{"compound": "VMoAs2", "space_group": "P-3m1, trigonal", "method": "optB88-vdW", "volume per atom [Å³/atom]": 15.9}
{"compound": "BiInO3", "space_group": "Cm, monoclinic", "method": "r²SCAN+D4", "volume per atom [Å³/atom]": 15.9, "experimental value": "BiInO3 (Pna21): volume = 13.99 Å³/atom (diffraction)"}
{"compound": "Ti2SnO6", "space_group": "P-31m, trigonal", "method": "WC", "volume per atom [Å³/atom]": 10.9}
{"compound": "Cs2NbOCl5", "space_group": "I4mm, tetragonal", "method": "r2SCAN", "volume per atom [Å³/atom]": 30.5}